## B3 MgTe, +1.2% uniaxial strain along [110]
LC-ωPBE results
calculated lowest direct bandgap: 7.809 eV
experiment: unstrained MgTe (F-43m): band gap 3.5 eV (quoted in the Experimental column of Table 1)

## V-Ru-Rh-Pt compound VRuRhPt (space group Pmmm, #47)
GGA-PBEsol results
electronic DOS in a window of about ±0.2 eV centered on the Fermi energy: 0.579 states/eV per atom
mean Fermi speed: 4.719 10⁵ m/s
GH: 188.6 GPa
polycrystalline Young's modulus (Hill): 467.7 GPa
free-carrier plasma energy averaged over all directions: 5.440 eV
direction-averaged resistivity scaling figure of merit (ρ0λ): 9.782 10⁻¹⁶ Ω m²